Simulation summary

r2SCAN meta-GGA predicts that Ag₂VPO₆ (C2/m) (+2% isotropic strain within the (100) plane) has a cell volume per atom of 12 Å³ per atom. Measurements on unstrained Ag2VPO6 (C2/m) find a volume of 12.33 Å³/atom (diffraction).
HSE06 hybrid DFT gives Zr3AlN (Cmcm) (+2% uniaxial strain along [010]) a cell volume per atom of 17 Å³ per atom.
MACE-MPA-0+D3(BJ) (machine-learned potential) gives orthorhombic L-cysteine (C₃H₇NO₂S) a cell volume per atom of 10 Å³ per atom. Experiment gives it a volume of 9.40 Å³/atom (30 K, diffraction).
r²SCAN+rVV10 gives BaNiPdP₄ (I-4m2) a cell volume per atom of 19 Å³ per atom.
GGA-PBEsol gives CaB2O3F2 (P31m) a cell volume per atom of 9 Å³ per atom.
MACE-MPA-0 (machine-learned potential) predicts that Fe₅B₂Si (I4/mcm) (under uniaxial strain of +0.8% in the [100] direction) has a cell volume per atom of 10 Å³ per atom.
GGA-PBEsol predicts that Ti₂Mo₂C₃N (R-3m) has a cell volume per atom of 10 Å³ per atom.
HSE06 hybrid DFT gives VPb₂ (P6₂22) (remark: not the ground state) a cell volume per atom of 26 Å³ per atom.
OFR2 gives VMn2 (I4/mmm) a cell volume per atom of 11 Å³ per atom.
PET-OMat-S (machine-learned potential) predicts that ScBiS (P4/nmm) has a cell volume per atom of 24 Å³ per atom.
PBEsol+D3 gives BiInO₃ (Pnma) a cell volume per atom of 14 Å³ per atom. As measured, BiInO3 (Pnma) has a volume of 13.99 Å³/atom (diffraction).
MACE-MPA-0 (machine-learned potential) predicts that WMnFeGa (P4₂22) has a cell volume per atom of 13 Å³ per atom.